Simulation summary

monoclinic CuF2 was studied in optB88-vdW (remark: in its own antiferromagnetic order), where its net magnetic moment equals 0.00 μB/atom.

Measurements on CaIrO3 (Cmcm) find a saturation moment per atom of 0.008 μB (polycrystal, 5 K, SQUID magnetometry). post-perovskite CaIrO3 was studied in DFT (LDA), where its net magnetic moment equals 0.00 μB/atom.

Measurements on Ho (P63/mmc) find a saturation moment per atom of 10.34 μB (low-temperature saturation magnetization). Within HSEsol, hcp Ho (remark: 4f moments left out) is found to have a net magnetic moment of 0.63 μB/atom.

Measurements on Fe2O3 (R-3c) find a saturation moment per atom of 0.002 μB (α (hematite), in a saturating field, along perpendicular to [111], weak ferromagnetic moment of canted antiferromagnet). hematite (Fe2O3) was studied in revPBE+D3 (remark: in its own antiferromagnetic order), where its net magnetic moment equals 0.00 μB/atom.

CuCrO2 in R-3m was studied in revPBE (remark: in its own antiferromagnetic order), where its net magnetic moment equals 0.00 μB/atom.

BaMn2P2 in I4/mmm was studied in PBE+U (remark: in its own antiferromagnetic order), where its net magnetic moment equals 0.00 μB/atom.

Within DFT (LDA), Nd3Te4 in I-43d (remark: 4f moments left out) is found to have a net magnetic moment of 0.00 μB/atom.

Within B3LYP, Fe2B2O5 in P-1 (remark: in its own antiferromagnetic order) is found to have a net magnetic moment of 0.00 μB/atom.

Within rev-vdW-DF2, tetragonal spinel ZnMn2O4 (remark: in its own antiferromagnetic order) is found to have a net magnetic moment of 0.00 μB/atom.

LiYbW2O8 in P2/c was studied in BLYP (remark: in its own antiferromagnetic order), where its net magnetic moment equals 0.00 μB/atom.

Experimentally, Co2B (I4/mcm) has a net moment of 0.54 μB/atom (at a low temperature, by magnetometry, on a single crystal). Co2B in I4/mcm was studied in PBE0, where its net magnetic moment equals 0.97 μB/atom.

Within PBE0, double perovskite Ba2EuSbO6 (remark: in its own antiferromagnetic order) is found to have a net magnetic moment of 0.00 μB/atom.

Pd2TiIn in Fm-3m was studied in RPBE, where its net magnetic moment equals 0.00 μB/atom.

FeAl2O4 in Fd-3m was studied in r²SCAN0 (remark: in its own antiferromagnetic order), where its net magnetic moment equals 0.00 μB/atom.

orthorhombic perovskite NaMnF3 was studied in MS2 (remark: in its own antiferromagnetic order), where its net magnetic moment equals 0.00 μB/atom.

marcasite-type FeSe2 in Pnnm was studied in vdW-DF-cx, where its net magnetic moment equals 0.00 μB/atom.

Within revPBE, β-FeSe in P4/nmm (remark: in its own antiferromagnetic order) is found to have a net magnetic moment of 0.00 μB/atom.

Within DFT-PBEsol, Pb4FeSb6S14 in P21/c is found to have a net magnetic moment of 0.00 μB/atom.

Experimentally, CoCr2O4 (Fd-3m) has a net moment of 0.0114 μB/atom (the net moment of a conical spiral, on a single crystal). spinel CoCr2O4 in Fd-3m was studied in BLYP, where its net magnetic moment equals 0.43 μB/atom.

FeSb2O4 in P4_2/mbc was studied in r²SCAN+D4 (remark: in its own antiferromagnetic order), where its net magnetic moment equals 0.00 μB/atom.

Within DFT (LDA), half-Heusler TiNiSb is found to have a net magnetic moment of 0.00 μB/atom.

CaFe4Sb12 in Im-3 was studied in vdW-DF2 (remark: in its own antiferromagnetic order), where its net magnetic moment equals 0.00 μB/atom.

osbornite (TiN) was studied in revTPSS, where its net magnetic moment equals 0.00 μB/atom.

C14 TaFe2 was studied in PBE0, where its net magnetic moment equals 1.64 μB/atom.